## zinc-blende ZnSe [No. 216], external pressure of 1 GPa
GGA-PBE results
Voigt–Reuss–Hill shear modulus: 27.14 GPa
Young's modulus (Voigt–Reuss–Hill average): 70.93 GPa
elastic stiffness coefficient c11: 83.79 GPa
elastic stiffness coefficient c12: 49.91 GPa
elastic stiffness coefficient c44: 37.21 GPa
experiment: ZnSe (F-43m) at ambient pressure: shear modulus = 29.1 GPa, Young's modulus = 70.3 GPa (polycrystal, CVD material); ZnSe (cubic ZnS structure, F-43m) at ambient pressure: C11 = 81 GPa, C12 = 48.8 GPa; ZnSe (cubic, F-43m) at ambient pressure: C44 = 44 GPa (293 K)

## AgPN2 [I-42d]
PET-MAD-S 1.6 (machine-learned potential) results
Voigt–Reuss–Hill shear modulus: 78.35 GPa
Young's modulus (Voigt–Reuss–Hill average): 205.9 GPa
elastic stiffness coefficient c11: 301.0 GPa
elastic stiffness coefficient c12: 118.7 GPa
elastic stiffness coefficient c13: 143.8 GPa
elastic stiffness coefficient c33: 248.2 GPa

## RbO [No. 194]
GGA-PBEsol results
Voigt–Reuss–Hill shear modulus: 12.00 GPa
Young's modulus (Voigt–Reuss–Hill average): 31.51 GPa
elastic stiffness coefficient c11: 60.70 GPa
elastic stiffness coefficient c12: 44.12 GPa
elastic stiffness coefficient c13: 14.46 GPa

## HgF2 [No. 225]
PET-OMAD-S (machine-learned potential) results
Voigt–Reuss–Hill shear modulus: 6.97 GPa
Young's modulus (Voigt–Reuss–Hill average): 20.46 GPa
elastic stiffness coefficient c11: 143.8 GPa
elastic stiffness coefficient c12: 85.24 GPa
elastic stiffness coefficient c44: 1.00 GPa
maximum zone-centre phonon frequency ω_max of the modelled cell: 350.0 cm^-1

## θ-Al2Cu, external pressure of 3 GPa
PET-OMAD-S (machine-learned potential) results
Voigt–Reuss–Hill shear modulus: 39.07 GPa
Young's modulus (Voigt–Reuss–Hill average): 105.3 GPa
elastic stiffness coefficient c11: 168.0 GPa
elastic stiffness coefficient c12: 90.96 GPa
elastic stiffness coefficient c13: 87.06 GPa
elastic stiffness coefficient c33: 176.2 GPa
experiment: Al2Cu (I4/mcm) at ambient pressure: shear modulus = 41.4 GPa (4.2 K, ultrasonic pulse-echo); Al2Cu (theta phase, I4/mcm) at ambient pressure: Young's modulus = 109.9 GPa (4.2 K, pulse-echo-overlap ultrasound)

## diamond (C)
GGA-PBEsol results
Voigt–Reuss–Hill shear modulus: 526.7 GPa
Young's modulus (Voigt–Reuss–Hill average): 1137 GPa
elastic stiffness coefficient c11: 1069 GPa
elastic stiffness coefficient c12: 141.8 GPa
elastic stiffness coefficient c44: 573.6 GPa
maximum zone-centre phonon frequency ω_max of the modelled cell: 1306 cm^-1
experiment: shear modulus = 532.6 GPa (diamond, single crystal, GHz-ultrasonic interferometry), Young's modulus = 1140 GPa (diamond, indenter), C11 = 1076 GPa (diamond, single crystal, 293 K, ultrasonic), C12 = 125.2 GPa (diamond), C44 = 577.4 GPa (cubic, 298 K)

## Mg2AgAu [No. 123]
PET-OMAD-S (machine-learned potential) results
Voigt–Reuss–Hill shear modulus: 30.29 GPa
Young's modulus (Voigt–Reuss–Hill average): 80.29 GPa
maximum zone-centre phonon frequency ω_max of the modelled cell: 265.7 cm^-1
Hill-averaged Poisson ratio: 0.326
polycrystalline longitudinal sound velocity: 3.727 km/s
polycrystalline transverse sound velocity: 1.895 km/s

## CsYTe2 [No. 166]
PET-OMAD-S (machine-learned potential) results
Voigt–Reuss–Hill shear modulus: 16.70 GPa
Young's modulus (Voigt–Reuss–Hill average): 41.84 GPa
elastic stiffness coefficient c11: 48.57 GPa
elastic stiffness coefficient c12: 12.96 GPa
elastic stiffness coefficient c13: 19.76 GPa
elastic stiffness coefficient c33: 53.70 GPa

## GaBP2 [No. 115], (001)-plane biaxial strain: -0.5%
GGA-PBEsol results
Voigt–Reuss–Hill shear modulus: 84.45 GPa
Young's modulus (Voigt–Reuss–Hill average): 205.6 GPa
elastic stiffness coefficient c11: 242.5 GPa
elastic stiffness coefficient c12: 36.77 GPa
elastic stiffness coefficient c13: 74.86 GPa

## β-F2Pb
GGA-PBEsol results
Voigt–Reuss–Hill shear modulus: 24.12 GPa
Young's modulus (Voigt–Reuss–Hill average): 65.56 GPa
elastic stiffness coefficient c11: 113.2 GPa
elastic stiffness coefficient c12: 59.44 GPa
elastic stiffness coefficient c44: 22.45 GPa
experiment: shear modulus = 22.7 GPa (β), Young's modulus = 60.6 GPa (β), C11 = 88.8 GPa (fluorite, single crystal), C12 = 46.63 GPa (cubic, single crystal, 298 K), C44 = 24.54 GPa (fluorite, single crystal)

## SrPd2P2 [No. 139]
PET-OMAD-S (machine-learned potential) results
Voigt–Reuss–Hill shear modulus: 53.45 GPa
Young's modulus (Voigt–Reuss–Hill average): 138.5 GPa
elastic stiffness coefficient c11: 174.2 GPa
elastic stiffness coefficient c12: 67.88 GPa
elastic stiffness coefficient c13: 86.55 GPa
elastic stiffness coefficient c33: 191.0 GPa

## Sn2GeSi [P-4m2]
SevenNet-l3i5 (machine-learned potential) results
Voigt–Reuss–Hill shear modulus: 22.86 GPa
Young's modulus (Voigt–Reuss–Hill average): 60.28 GPa
elastic stiffness coefficient c11: 88.30 GPa
elastic stiffness coefficient c12: 35.51 GPa
elastic stiffness coefficient c13: 42.62 GPa
elastic stiffness coefficient c33: 80.46 GPa